Simulation summary

According to LDA, the (10-10) NbSiC2 surface [P63mc, #186] (11.0 Å film) has a near-Fermi-level density of states (DOS, window half-width ≈ 0.2 eV) of 0.348 states/eV per atom. At the GGA-PBE level, ZrSnTe4 [P2/m] shows a near-Fermi-level density of states (DOS, window half-width ≈ 0.2 eV) of 0.460 states/eV per atom. At the GGA-PBE level, the (11-20) surface of ZrTiGe2 [P-6m2] (7.9 Å film) shows a near-Fermi-level density of states (DOS, window half-width ≈ 0.2 eV) of 0.658 states/eV per atom. At the GGA-PBEsol level, the (110) Ru2TaTi surface [P4/mmm, #123] (4.3 Å film) shows a near-Fermi-level density of states (DOS, window half-width ≈ 0.2 eV) of 0.795 states/eV per atom. At the GGA-PBE level, the (110) NiMoSi surface [F-43m, #216] (9.9 Å film) shows a near-Fermi-level density of states (DOS, window half-width ≈ 0.2 eV) of 1.075 states/eV per atom, a spin polarization near EF of 44.66 % and a largest atomic spin magnetic moment of 0.711 μ_B. According to r²SCAN, the (100) orthorhombic SnAg3 surface (7.2 Å film) (remark: doubtful) has a near-Fermi-level density of states (DOS, window half-width ≈ 0.2 eV) of 0.285 states/eV per atom. At the LDA level, TiS2 [P-3m1, #164] shows a near-Fermi-level density of states (DOS, window half-width ≈ 0.2 eV) of 0.211 states/eV per atom and an avg. Fermi velocity vF of 3.779 10⁵ m/s. At the LDA (VWN) level, the (111) L12 PtFe3 surface [Pm-3m, #221] (8.5 Å film) shows a near-Fermi-level density of states (DOS, window half-width ≈ 0.2 eV) of 1.296 states/eV per atom and a largest atomic spin magnetic moment of 2.712 μ_B. At the RPBE level, the (11-20) IrLi surface [P-6m2, #187] (6.6 Å film) shows a near-Fermi-level density of states (DOS, window half-width ≈ 0.2 eV) of 0.966 states/eV per atom. At the GGA-PBEsol level, a (10-10) film of ZrN (about 8 Å thick, with Ta for the outermost Zr) shows a near-Fermi-level density of states (DOS, window half-width ≈ 0.2 eV) of 0.336 states/eV per atom. At the LDA level, Ge3C [P3m1, #156] shows a near-Fermi-level density of states (DOS, window half-width ≈ 0.2 eV) of 0.159 states/eV per atom. According to r²SCAN, a sheet of ordered NbS1.5Te0.5 [Pmn21, #31] (4 layers) has a near-Fermi-level density of states (DOS, window half-width ≈ 0.2 eV) of 0.687 states/eV per atom. At the r²SCAN level, Co2CaAs2 [I4/mmm, #139] shows a near-Fermi-level density of states (DOS, window half-width ≈ 0.2 eV) of 0.467 states/eV per atom, a spin polarization near EF of 12.34 % and a largest atomic spin magnetic moment of 0.880 μ_B. In the lab, it shows an ordered moment of 0.37 μB (for Co, 10 K, saturation magnetisation). At the GGA-PBE level, the (110) CsCl-type GaCo surface (8.1 Å film) shows a near-Fermi-level density of states (DOS, window half-width ≈ 0.2 eV) of 0.809 states/eV per atom. At the optB88-vdW level, the (010) PtIrSi2 surface [Pmc21, #26] (12.0 Å film) (remark: doubtful) shows a near-Fermi-level density of states (DOS, window half-width ≈ 0.2 eV) of 0.196 states/eV per atom. At the GGA-PBEsol level, the (110) Al2CuCo surface [P4/mmm, #123] (10.2 Å film) shows a near-Fermi-level density of states (DOS, window half-width ≈ 0.2 eV) of 0.479 states/eV per atom and a largest atomic spin magnetic moment of 0.564 μ_B.